Computed values

Task: estimate the DFT (r2SCAN) result for RbAuF₆ (#148) (+0.5% (0001) biaxial strain).
Answer: computed smallest direct gap 2.686 eV

Q: What does hybrid DFT (HSE06) give for CePd₂Al₃In₅ (#8)?
A: The density of states within about 0.4 eV of the Fermi level is 0.213 states/eV per atom, the spin polarisation near the Fermi level is 0.02 % and the largest spin moment on one atom is 1.008 μB.

Task: estimate the DFT-PBEsol result for LaCoSn (#129).
Answer: lowest optical phonon at the zone centre (negative if imaginary) 58.45 cm⁻¹

Experiment gives AsSb (R-3m) a volume of 25.35 Å³/atom (diffraction).
Q: What does rev-vdW-DF2 give for AsSb (C2/m)?
A: The volume is 26.4 Å³/atom.

Q: What does B3PW91 give for C14H8Se2 (P21/c) (-1% biaxial strain in the (100) plane)?
A: The computed smallest direct gap is 3.556 eV.

Experiment gives FeGa3 (P42/mnm) a formation enthalpy of -99.2 kJ/mol (powder, 298 K, direct synthesis calorimetry).
Task: estimate the DFT (r2SCAN) result for FeGa₃ (#136).
Answer: energy of formation -0.11 eV/atom

Task: estimate the DFT (LDA) result for CaZnCdSeO6 (R3).
Answer: mean electron mass 0.31 m_e

Q: What does DFT (r2SCAN) give for K₄LiCuAsP (#8)?
A: The energy of formation is -0.51 eV/atom.